Simulation summary

| compound | symmetry | system | functional | remark | result | measured |
|---|---|---|---|---|---|---|
| chalcopyrite magnesium silicon arsenide | - | Rh_Mg, 1 out of 16 | r²SCAN+rVV10 | doubtful | calculated largest energy gap near the Fermi level 0.253 eV | undoped MgSiAs2 (I-42d): band gap 1.83 eV |
| SnTi3O7 | P21/m | Ge substituting for Sn, 1 in 4 | HSE12s | - | calculated largest energy gap near the Fermi level 2.766 eV; calculated energy of the lowest unoccupied state relative to the highest occupied state 2.766 eV | - |
| lutetium digermanate | C2/m | V_Ge⁰, periodic cell with 33 atoms | HSE | doubtful | calculated largest energy gap near the Fermi level 2.880 eV | - |
| Ga5AlP2As4 | P3m1 | C substituting for P (site 2 of 2), 1 in 8 | HSE | - | calculated largest energy gap near the Fermi level 1.434 eV; calculated energy of the lowest unoccupied state relative to the highest occupied state 0.000 eV | - |
| Sr2SnS3Se | Ama2 | - | LC-ωPBE | - | calculated largest energy gap near the Fermi level 8.445 eV; calculated energy of the lowest unoccupied state relative to the highest occupied state 8.445 eV | - |
| Ca₂NbN₃ | Cmc2₁ | - | HSE | - | calculated largest energy gap near the Fermi level 3.880 eV; calculated energy of the lowest unoccupied state relative to the highest occupied state 3.880 eV | - |
| YAlO3 | Pnma | Pd substituting for Al, 25% Pd | DD-PBE0 | doubtful | calculated largest energy gap near the Fermi level 3.479 eV | - |
| Hf₂S₃Se | Pm | Sᵢ⁰, periodic cell with 24 atoms | WC | - | calculated largest energy gap near the Fermi level 0.735 eV; calculated energy of the lowest unoccupied state relative to the highest occupied state 0.735 eV | - |
| cubic trisilicon tetranitride | - | Sb_Si (4-fold site), dopant: Sb, 16.7% | GGA-PBEsol | - | calculated largest energy gap near the Fermi level 2.245 eV; calculated energy of the lowest unoccupied state relative to the highest occupied state 0.000 eV | undoped Si3N4 (Fd-3m): band gap 5.05 eV |
| Zr2Sn3S5Se5 | P1 | - | r²SCAN+D3(BJ) | - | calculated largest energy gap near the Fermi level 0.298 eV; calculated energy of the lowest unoccupied state relative to the highest occupied state 0.298 eV | - |
| ZnTiNb₂O₈ | P2 | V_O⁰ (site 2 of 4), periodic cell with 24 atoms | HSE | - | calculated largest energy gap near the Fermi level 2.800 eV; calculated energy of the lowest unoccupied state relative to the highest occupied state 1.329 eV; total spin magnetic moment of the cell 2 μ_B; largest local spin magnetic moment μ_spin 0.826 μ_B | - |
| Mg₂PdO₄ | Imma | - | PBE0 | - | calculated largest energy gap near the Fermi level 3.218 eV; calculated energy of the lowest unoccupied state relative to the highest occupied state 3.218 eV | - |
| Ag₂ZnSiS₄ | Pc | Cl_S (site 2 of 4), 1 out of 16 | HSE | - | calculated largest energy gap near the Fermi level 2.379 eV; calculated energy of the lowest unoccupied state relative to the highest occupied state 0.000 eV | undoped Ag2ZnSiS4 (Pc): optical gap 3.28 eV |
| thallium aluminum molybdate | P3̄m1 | Tlᵢ⁰, periodic cell with 36 atoms | r²SCAN0 | - | calculated largest energy gap near the Fermi level 4.173 eV; calculated energy of the lowest unoccupied state relative to the highest occupied state 0.649 eV; total spin magnetic moment of the cell 1 μ_B; largest local spin magnetic moment μ_spin 0.164 μ_B | - |
| Cu2CdGeSe2Te2 | C2 | - | PBE0 | doubtful | calculated largest energy gap near the Fermi level 1.405 eV | - |
| Ga₂GeO₅ | Pnnm | vanadium substitutional on germanium, 1 out of 4 | CAM-B3LYP | doubtful | calculated largest energy gap near the Fermi level 6.404 eV | - |